- 4Hc-Se₂Ta (P6₃mc), 2D sheet, 3-layer-thick film: LDA work function 5.70 eV [lab value: Se2Ta (P63/mmc): work function 5.5 eV (film, 4 layers, in-situ ultraviolet photoemission)]